Computed values

With r2SCAN, we obtain for FeRhPt$_{2}$ (P4/mmm) a calculated band gap in the presence of spin-orbit coupling of 0.00 eV.

With r2SCAN, we obtain for Na$_{2}$HoIO$_{6}$ (P2$_{1}$/c) an average electron effective mass of 0.71 m₀.

With r2SCAN+U, we obtain for W$_{2}$O$_{2}$(PO$_{4}$)(P$_{2}$O$_{7}$) (P$\bar{1}$) a density of states effective mass for electrons of 13 m₀, a conduction band effective density of states N$_{c}$ at 300 K of 1.2e+21 cm^-3, an energy separation to the next conduction band of the same spin of 0.08 eV, a separation between E$_{c}$↑ and E$_{c}$↓ of 0.01 eV, a hole eff. mass of 8.1 m₀ and a hole density-of-states effective mass of 6.3 m₀.

Measurements on Sr3MgSi2O8 (monoclinic P21/a, P21/c) find a band gap of 5.96 eV (powder, diffuse reflectance spectroscopy). Calculations on Sr$_{3}$MgSi$_{2}$O$_{8}$ (C2/c) with HSE06 yield a calculated minimum vertical gap between the valence and conduction bands of 6.58 eV and a calculated band gap in the presence of spin-orbit coupling of 6.58 eV.

Calculations on W3MoTe4Se4 (P-6m2) with r2SCAN+rVV10 yield an electron occupation of the 5p subshell per tellurium atom of 4.1, a Te 5p-band center vs. VBM (occupied states) of -3.31 eV, an electron occupation of the 4p subshell per selenium atom of 4.2 and a Se 4p-band center vs. VBM (occupied states) of -3.92 eV.

Calculations on PbMg$_{3}$Br$_{8}$ (R$\bar{3}$m) with r2SCAN+rVV10 shifted to the HSE06 gap yield a refractive index for 589 nm light polarised normal to the c axis of 2.02 and an index of refraction along c at a wavelength of 589 nm of 1.95.

With r2SCAN+rVV10, we obtain for Am$_{3}$SbTe$_{2}$ (Immm) a magnetic moment at the Sb site of -0.20 μ_B and a magnetic moment at the Te site of -0.12 μ_B.

Calculations on C14H20CoN18S2 (P-1) with r2SCAN+rVV10 yield a G of 6.5 GPa, a tensile modulus of 16.9 GPa, a Poisson coefficient of 0.30, a density ρ of 1.65 g/cm^3, a bulk modulus (K) of 11.8 GPa and a universal anisotropy factor A$_{U}$ of 2.1.

With r2SCAN, we obtain for SrCaZn2Ge2 (P-3m1) a volume per atom of 23.0 Å^3/atom.

Calculations on Li3BaCrN3 (R-3) with r2SCAN yield a calculated VBM–CBM gap of 0.30 eV.

Calculations on Sr$_{6}$AgAu$_{5}$ (Cmmm) with r2SCAN yield an electron occupation of the 4d subshell per silver atom of 9.9, a centre of gravity of the occupied Ag 4d states with respect to the Fermi energy of -5.06 eV, an electron occupation of the 5d subshell per gold atom of 9.9 and a centre of gravity of the occupied Au 5d states with respect to the Fermi energy of -4.61 eV.

Calculations on LiNpMo$_{2}$O$_{8}$ (C2) with r2SCAN+U yield an energy above the hull (EAH) of 36 meV/atom and a density ρ of 5.92 g/cm^3.

With r2SCAN+U, we obtain for ThPaV$_{2}$O$_{8}$ (I$\bar{4}$) a m$_{n}$* parallel to the (001) plane of 7.5 m₀ and an electron effective mass along [001] of 4.8 m₀.

With r2SCAN, we obtain for Sr$_{2}$GaSbO$_{6}$ (P2$_{1}$/c) a first-neighbor distance r(Ga–O) of 1.98 Å, a first-neighbor distance r(Sb–O) of 1.98 Å and a first-neighbor distance r(Sr–O) of 2.55 Å.

Calculations on cubic perovskite AgMgF$_{3}$ with r2SCAN yield a G of 44.4 GPa, a tensile modulus of 115 GPa, a Poisson coefficient of 0.29, a density ρ of 5.25 g/cm^3, a bulk modulus (K) of 92.9 GPa and a universal anisotropy factor A$_{U}$ of 0.21.

Calculations on ScNiCu$_{2}$ (I$\bar{4}$m2) with r2SCAN yield a N_3d(E$_{F}$) of Sc in states/(eV·Sc atom) of 0.55, a N_3d(E$_{F}$) of Ni in states/(eV·Ni atom) of 0.29 and a N_3d(E$_{F}$) of Cu in states/(eV·Cu atom) of 0.059.

Calculations on LiErSe$_{2}$ (R$\bar{3}$m) with GW (G0W0 from r2SCAN) (remark: 4f levels left out) yield a calculated minimum vertical gap between the valence and conduction bands of 4.43 eV, a quasiparticle weight at the valence band maximum of 0.79 and a quasiparticle renormalization factor Z at the CBM of 0.80.

With r2SCAN, we obtain for ScSn (Cmcm) a Drude plasma frequency of 3.69 eV, a r.m.s. Fermi speed of 4.60 ×10⁵ m/s, a ρ$_{0λ}$ product of 17.8 ×10⁻¹⁶ Ω m², a lowest plasma frequency ω$_{p}$ of 2.52 eV, a maximum plasma frequency of 5.09 eV and a resistivity scaling figure of merit ρλ for the best axis of 9.28 ×10⁻¹⁶ Ω m².

Calculations on Au3InSn (P21/m) with r2SCAN yield a width of the hyperbolic region of 0.00 eV and a mean imaginary dielectric constant ε₂ due to interband transitions at wavelengths of 800 to 2500 nm of 59.

Calculations on WFe$_{4}$Zn (F$\bar{4}$3m) with r2SCAN yield a heat of formation of 0.19 eV/atom.

Calculations on Ba$_{3}$Mg$_{4}$Pd$_{4}$ (Immm) with r2SCAN yield an unscreened free-electron (Drude) plasma energy of 3.49 eV, a minimum Drude plasma frequency over polarization directions of 2.45 eV, an energy of the lowest plasmon mode of 6.64 eV, a plasmonic figure of merit −ε′/ε″ at 633 nm of 0.33, a solar absorptance α$_{s}$ (opaque) of 42 % and a luminous transmittance of a 10 nm thick film of 36 %.

With r2SCAN, we obtain for Ca$_{3}$Pd$_{7}$P$_{2}$ (Cmmm) an elastic stiffness constant C$_{11}$ of 145 GPa, an elastic stiffness constant C$_{12}$ of 100 GPa, an elastic stiffness constant C$_{13}$ of 81.2 GPa, an elastic stiffness constant C$_{22}$ of 161 GPa, an elastic stiffness constant C$_{23}$ of 88.3 GPa and an elastic stiffness constant C$_{33}$ of 127 GPa.

Calculations on Mg2Pt3Al (P-3m1) with r2SCAN yield an interband ε$_{2}$ at 0.5 eV of 41, an interband ε$_{2}$ at 0.75 eV of 15, an interband ε$_{2}$ at 1 eV of 7.4, an interband ε$_{2}$ at 1.25 eV of 6.8, an interband ε$_{2}$ at 1.5 eV of 8.4 and an interband ε$_{2}$ at 2 eV of 10.

Calculations on Sc2CuAl3 (R-3m) with r2SCAN yield a ρλ product along the least favorable axis of 12.0 ×10⁻¹⁶ Ω m².

Calculations on Rb3Hg2Br5Cl2 (I4/mmm) with r2SCAN+rVV10 shifted to the HSE06 gap yield a static refractive index n(0) of 1.98, an ion-clamped dielectric constant of 3.93, a refractive index n (λ = 589 nm) of 2.19, a birefringence Δn at long wavelengths of 0.051, a birefringence at 589 nm of 0.014 and an energy at which direct absorption first reaches 1 per micrometre of 1.94 eV.

Calculations on CaAl (I4/mmm) with r2SCAN yield an electron occupation of the 3p subshell per aluminum atom of 2.9 and a centre of gravity of the occupied Al 3p states with respect to the Fermi energy of -1.69 eV.

With r2SCAN+rVV10 shifted to the HSE06 gap, we obtain for CsHg$_{2}$Br$_{5}$ (P2$_{1}$/m) a static refractive index n(0) of 2.00, an ion-clamped dielectric constant of 4.02, a refractive index n (λ = 589 nm) of 2.09, a birefringence Δn at long wavelengths of 0.287, a birefringence at 589 nm of 0.337 and a ν$_{d}$ of 14.

Calculations on Mg3Pt (P63cm) with r2SCAN yield a G of 28.1 GPa, a tensile modulus of 75.0 GPa, a Poisson coefficient of 0.33, a density ρ of 5.92 g/cm^3, a bulk modulus (K) of 75.7 GPa and a universal anisotropy factor A$_{U}$ of 0.19.

Calculations on Cs$_{2}$B$_{12}$Cl$_{12}$ (R$\bar{3}$) with r2SCAN yield a G of 3.2 GPa, a tensile modulus of 8.4 GPa, a Poisson coefficient of 0.29, a density ρ of 2.23 g/cm^3, a bulk modulus (K) of 6.4 GPa and a universal anisotropy factor A$_{U}$ of 0.54.

Calculations on NaZnIn(SO$_{4}$)$_{3}$ (R3c) with r2SCAN yield an energy above the hull (EAH) of 8 meV/atom, a cohesive energy E$_{c}$ of 4.32 eV/atom and a density ρ of 3.37 g/cm^3.

Calculations on K$_{2}$GeSe$_{3}$ (P$\bar{1}$) with r2SCAN+rVV10 yield a VB1–VB2 splitting of 0.00 eV.

With r2SCAN, we obtain for Ti2CoRhBi2 (Pm) a net spin moment of 0.00 Bohr magnetons per atom.